DFT results

| formula | space group | case | functional | remark | result | expt. |
|---|---|---|---|---|---|---|
| Ba3CoIrO6 | C2/c | - | PBE+U | - | volume 15.7 Å³/atom | - |
| orthorhombic CaAl2ZrO6 | Imm2, No. 44 | - | MACE-MPA-0 (machine-learned potential) | - | formation energy -3.22 eV/atom | - |
| tetragonal Ba3TiO5 | I4/mcm, No. 140 | biaxially strained by -1% in the (110) plane | vdW-DF2 | doubtful | hole mass (harmonic mean over directions) 1.317 m_e | - |
| tetragonal CsBiNb2O7 | P4/mmm, No. 123 | - | PW91 | - | calculated smallest direct gap 2.037 eV | - |
| ordered AlSe0.5S0.5 | - | 2D slab | GGA-PBE | without LO-TO splitting | highest zone-center phonon 466 cm-1 | - |
| monoclinic zinc diselenite | C2/c, No. 15 | in the CdSe2O5 lattice | GGA-PBEsol | - | electron effective mass 0.89 m_e | - |
| TiSiC2 | P63mc | - | r²SCAN | - | electron effective mass 0.39 m_e | - |
| orthorhombic ordered Ge1.5Si1.5N4 | Imm2, No. 44 | biaxially strained by +1.5% in the (001) plane | DFT-LDA | - | lattice constant a 5.678 Å; lattice constant b 5.703 Å; lattice constant c 7.842 Å; density 5.418 g/cm³; mean distance to the nearest neighbour 1.851 Å; shortest distance from Ge to its first shell of neighbours 1.851 Å | - |
| cubic magnesium monoxide | F-43m, No. 216 | - | GW (G0W0@PBE) | - | calculated smallest direct gap 5.958 eV | MgO (rock-salt, Fm-3m): band gap 7.8 eV (approximate) |
| AlBN2 | P3m1 | +2.25% shear strain between [1-100] and [11-20] | PET-MAD-S 1.6 (machine-learned potential) | - | energy relative to the unstrained cell 1.741 meV/atom; shear stress 3.020 GPa | - |
| orthorhombic NbSn2 | Fddd, No. 70 | ε_[001] = -2.4%, uniaxial | GGA-PBEsol | - | lattice constant a 5.661 Å; lattice constant b 9.878 Å; lattice constant c 18.60 Å; density 8.438 g/cm³; mean distance to the nearest neighbour 2.856 Å; shortest distance from Nb to its first shell of neighbours 2.813 Å | NbSn2 (Fddd): a = 5.626, b = 9.874, c = 19.116 Å (diffraction, on the paper's own axes); unstrained NbSn2 (Fddd): density 8.08 g/cm³ |
| tetragonal Na2La2Si3O10 | I4/mmm, No. 139 | - | GGA-PBEsol | - | volume 10.7 Å³/atom | - |